Simulation summary

compound	space group	system	method	remark	volume [Å^3/atom]	experiment
Al$_2$InN$_5$Sc$_2$	R$\bar{3}$m	(0001) plane strained biaxially by +1.5%	PET-MAD-S 1.6 (machine-learned potential)	-	10.6	-
GeHfO$_8$PbSi	Imm2	-	SevenNet-0 (machine-learned potential)	-	11.1	-
Co$_2$PdPt	I4/mmm	-	DFT (PBE)	-	13.4	-
WTiAl10	P312	-3% uniaxial strain along [0001]	PET-OMAD-S (machine-learned potential)	-	15.2	-
AlGa$_3$Sb$_4$	P3m1	-	DFT (PBEsol)	-	28.7	-
Y2Al5GaN8	P4/mmm	-	PET-OMat-S (machine-learned potential)	-	10.6	-
Ba$_2$O$_6$SnZr	Fm$\bar{3}$m	at a pressure of 4 GPa	DFT (PBEsol)	-	14.0	-
MoO$_9$W$_2$	Cmmm	(001) plane strained biaxially by -1%	MACE-MPA-0 (machine-learned potential)	-	15.3	-
Ba3SrNb2O9	P-3m1	-	DFT (PBEsol)	-	15.5	Ba3SrNb2O9 (P63/mmc): volume 16.33 Å³/atom (diffraction)
CsF$_6$RbZr	P$\bar{3}$m1	+0.75% strain applied along the [1$\bar{1}$00] axis	r2SCAN meta-GGA	-	18.5	-
CCrNTi	R3m	-	revTPSS	not the ground state; doubtful	9.3	-
Cr$_2$F$_6$KTl	Fm$\bar{3}$m	-	MACE-MPA-0 (machine-learned potential)	doubtful: this method may have relaxed the cell to another structure than the given one	15.6	-